Computed values

At the r2SCAN level, ordered In0.5Al0.5P (P-4m2) shows a computed max. energy gap near EF of 1.762 eV and a computed ε(lowest unoccupied) − ε(highest occupied) of 1.762 eV. Experiment gives In0.5Al0.5P (alloy, F-43m) a smallest direct gap of 2.69 eV (film, 5 K).

According to PBE, Mo substituting for Nb in TaNbO5 (P1) (1 in 4) (remark: doubtful) has a net magnetic moment of the simulation cell (spin only) of 1 μB.

At the PBEsol level, the (010) surface of TaW2Mo3 (Cmm2) (t_film = 9.0 Å) shows a mean density of states in a window of roughly ±0.2 eV centred on EF of 0.823 states/eV per atom.

At the PBE level, the (11-20) surface of CoCu (R-3m) (7.4 Å film) shows a net magnetic moment μ of 0.82 μ_B/atom.

According to PBE+D3(BJ), ordered SbTe0.5Se0.5 (P3m1) has a computed ε(lowest unoccupied) − ε(highest occupied) of 0.168 eV.

At the LDA level, NbWSe3Te (P3m1) (remark: doubtful: the average over energy may be far from the value at the Fermi level itself, and can even change the other way) shows a mean density of states in a window of roughly ±0.4 eV centred on EF of 0.486 states/eV per atom.

According to PBEsol, Ti on the Hf site (TiHf) (site 2 of 2) in ordered Hf0.75Zr0.25O2 (Pmm2) (1 in every 6 substituted) has a computed max. energy gap near EF of 3.300 eV and a computed ε(lowest unoccupied) − ε(highest occupied) of 3.300 eV.

At the PBEsol level, the (010) surface of beta-silver aluminate (t_film = 6.9 Å) shows a computed bandgap of 0.89 eV. Experiment gives bulk AgAlO2 (Pna21) a band gap of 2.83 eV.

At the PBEsol level, the (11-20) surface of ordered Mg0.5Cd0.5S0.5Se0.5 (P3m1) (t_film = 4.2 Å) shows a CBM depth below vacuum of 3.59 eV.

According to PET-MAD-S 1.6 (machine-learned potential), Ga6N2As3Sb (Cm) has a Hill shear modulus of 43.65 GPa, an aggregate Young's modulus Y (VRH) of 111.7 GPa and a highest Gamma-point phonon wavenumber of the calculated cell of 458.9 cm⁻¹.

According to MACE-MPA-0 (machine-learned potential), PbCrO4 (lead chromate) (Cmmm) (remark: without LO-TO splitting) has a highest Γ-point phonon frequency of 618 cm⁻¹. In experiments on PbCrO4 (P21/c), the highest zone-centre phonon is 879 cm⁻¹ (295 K, Raman scattering).

According to WC, the (0001) surface of SnO2 (tin dioxide) (P3221) (t_film = 10.6 Å) has an ionization potential of 7.51 eV. Experimentally, SnO2 (P42/mnm) has an ionisation energy of 7.9 eV.